DFT results

Y3NiZn2Al3 (P-62m, no. 189)
functional: PBEsol
lowest ω_opt(Γ) (< 0 if imaginary): 117.0 cm⁻¹
basal-plane resistivity due to electron-phonon scattering at 300 K: 76.08 μΩ cm
phonon resistivity ρ_ph parallel to c at T = 300 K: 41.81 μΩ cm
electron-phonon coupling strength λ: 0.494
electronic MFP λ_e (T = 300 K): 3.690 nm

Mg2Cd3S5 (R-3m, no. 166), (10-10) in-plane biaxial strain of -2%
functional: PBEsol
remark: without LO-TO splitting
highest-frequency Γ mode without LO–TO splitting: 365 cm⁻¹

L10 VPt
functional: optB86b-vdW
cell volume per atom: 14 Å3/atom
measured: volume = 14.08 Å³/atom (diffraction)

V3Pd6ZnCd2 (Cmmm, no. 65)
functional: r2SCAN
remark: doubtful: the cells may be in different spin or electronic states, so their differences needn't come from the stated change
avg. distance from Cd to its 12 NNs: 2.839 angstrom